Simulation summary

Within PBE, Hf$_4$NiSi in P4/mcc is found to have an E$_f$ of -0.51 eV/atom. Within LDA, h-BN in P6$_3$/mmc (-2.4% uniaxial strain along [1-100]) is found to have a strain energy E$_s$ of 13.88 meV/atom and a tension-positive uniaxial stress of -21.31 GPa. Al4Te2SeS in Pm (+1% biaxial strain in the (100) plane) was studied in PET-OMat-S (machine-learned potential), where its strain energy E$_s$ equals 0.618 meV/atom and its mean in-plane stress σ$_∥$ (positive = tensile) equals 0.329 GPa. L10 NiFe in P4/mmm was studied in PBE, where its density of states N(E) averaged over approximately E$_F$ ± 0.2 eV equals 0.630 states/eV per atom, its Fermi-surface average of v$_F$ equals 4.604 10⁵ m/s, its degree of spin polarisation around E$_F$ equals -48.40 % and its maximum local spin moment equals 2.693 Bohr magnetons. When NiFe (alloy, Fm-3m) is measured, the ordered moment is 2.6 μB (for Fe, neutron diffuse scattering). KInTe$_2$ in I4/mcm was studied in PBEsol, where its hole effective mass (harmonic mean over directions) equals 0.628 m0. β-tridymite SiO2 in P63/mmc (+1.6% biaxial strain in the (10-10) plane) was studied in PBE+D3(BJ) (remark: doubtful), where its hole effective mass (harmonic mean over directions) equals 1.454 m0. An isolated sheet of MoReS$_4$ (-1.6% biaxial strain in its plane) was studied in LDA+SOC, where its vacuum work function equals 4.79 eV. AuInCr$_4$S$_8$ in F$\bar{4}$3m (no spin) was studied in PBE+rVV10L, where its calculated electronic band gap equals 0.66 eV. InTl$_2$GaSe$_4$ in P2/m was studied in PET-OMat-S (machine-learned potential), where its arithmetic mean of the Voigt and Reuss shear moduli equals 16.89 GPa and its E$_{VRH}$ equals 44.52 GPa. Within r2SCAN, Ba3Zr2S7 in I4/mmm (remark: doubtful: it includes the strain energy of another functional's geometry) is found to have an E$_f$ of -2.19 eV/atom. Cs$_2$GeBrI$_5$ in I4mm was studied in PET-OMAD-S (machine-learned potential), where its frequency of the lowest Γ-point optical mode (negative values denote imaginary frequencies) equals 19.79 cm^-1. In$_3$AlN$_4$ in R3m (on the lattice of In3GaN4) was studied in PBEsol, where its C$_{44}$ equals 51.18 GPa, its Poisson's ratio ν$_H$ in the Hill approximation equals 0.306, its speed of sound (longitudinal, polycrystalline) equals 5.933 km s⁻¹, its transverse sound velocity v$_t$ of the polycrystalline aggregate equals 3.135 km s⁻¹ and its Debye temperature from elastic constants equals 428.3 K. Within PBE, Ba2H3NSe6 in P-62m is found to have a frequency of the lowest Γ-point optical mode (negative values denote imaginary frequencies) of -51.51 cm^-1. Within RPBE, Sb$_2$AlAs$_3$ in P3m1 (remark: doubtful: it relaxed to a cell whose proportions differ from the given one's by over 8%) is found to have a hole effective mass (harmonic mean over directions) of 0.774 m0. Within PET-OMat-S (machine-learned potential), Ni$_2$HgSi in P4/mmm is found to have a volume per atom of 13.5 Å3/atom. Ta2Nb2C3Si in R3m (+1.5% uniaxial strain along [0001]) was studied in LDA, where its calculated electronic band gap equals 0.00 eV. Within PET-OMAD-S (machine-learned potential), W$_2$ReO$_9$ in Cmmm is found to have an arithmetic mean of the Voigt and Reuss shear moduli of 112.7 GPa and an E$_{VRH}$ of 280.3 GPa. Within HSE06, Sc2In2GaN5 in R3m (+3% uniaxial strain along [0001]) is found to have a calculated electronic band gap of 1.93 eV. Within PBE, KLaSn$_2$O$_6$ in P4/mmm (+2% biaxial strain in the (110) plane) is found to have an electron effective mass of 0.18 m0. NaAuF$_4$ in I4/mcm (-1% biaxial strain in the (110) plane) was studied in PBE, where its lattice constant a equals 5.796 Å, its cell length c equals 10.59 Å, its volumetric mass density equals 5.529 g cm⁻³, its average nearest-neighbor distance equals 2.051 Å, its shortest Na–neighbor distance in the first coordination shell equals 2.488 Å and its longest Na bond length in the first coordination shell equals 2.506 Å. As measured, unstrained NaAuF4 (KBrF4 type, I4/mcm) has a = 5.64, c = 10.49 Å (X-ray powder diffraction) and a density of 5.88 g/cm³ (powder, X-ray density). IrCo$_2$ in Immm (+4.5% biaxial strain in the (010) plane, other dimensions held) was studied in PBE, where its magnetic moment equals 0.00 μB/atom. Within PBE, AuScZn$_2$ in Fm$\bar{3}$m is found to have a C$_{44}$ of 68.56 GPa and a Poisson's ratio ν$_H$ in the Hill approximation of 0.336. An isolated sheet of GeSb$_2$Te$_4$ was studied in HSE06@PBE (remark: doubtful: the step to a band edge, which was taken from another method's bands, may not hold here), where its calculated electronic band gap equals 1.08 eV. Within RPBE, zinc-blende AlP in F$\bar{4}$3m (+0.75% biaxial strain in the (001) plane) is found to have a volume per atom of 21.4 Å3/atom. K2S2O4ClF in Pm (-3% uniaxial strain along [100], other dimensions held) was studied in HSE06@PBE, where its calculated electronic band gap equals 2.56 eV. Within PBEsol, HfMoSi in Pnma (+6.75% shear strain between [010] and [001]) is found to have a density of states N(E) averaged over approximately E$_F$ ± 0.4 eV of 0.433 states/eV per atom, a strain energy E$_s$ of 30.21 meV/atom and a shearing stress of 8.823 GPa. An isolated sheet of Ga$_2$TeSe (-1% uniaxial strain along a shortest lattice vector) was studied in PET-OMat-S (machine-learned potential), where its strain energy E$_s$ equals 0.652 meV/atom and its uniaxial stress as force per unit width (positive for tension) equals -0.616 N/m. CdSnAs$_2$ in P$\bar{4}$m2 was studied in PBEsol, where its calculated electronic band gap equals 0.00 eV. As measured, CdSnAs2 (chalcopyrite, I-42d) has a band gap of 0.26 eV. Mo in Im-3m (at 4 GPa) was studied in PBEsol, where its volume per atom equals 15.1 Å3/atom. When Mo (Im-3m) at ambient pressure is measured, the volume is 15.59 Å³/atom (diffraction). Ti3V3C2N4 in C2/m was studied in GFN1-xTB (tight binding), where its volume per atom equals 8.6 Å3/atom. HfZr$_3$S$_8$ in R$\bar{3}$m was studied in SevenNet-0 (machine-learned potential), where its E$_f$ equals -1.39 eV/atom. tetragonal PbTiO3 in P4mm (+0.8% uniaxial strain along [110]) was studied in GLLB-SC, where its calculated minimum vertical band gap equals 3.538 eV.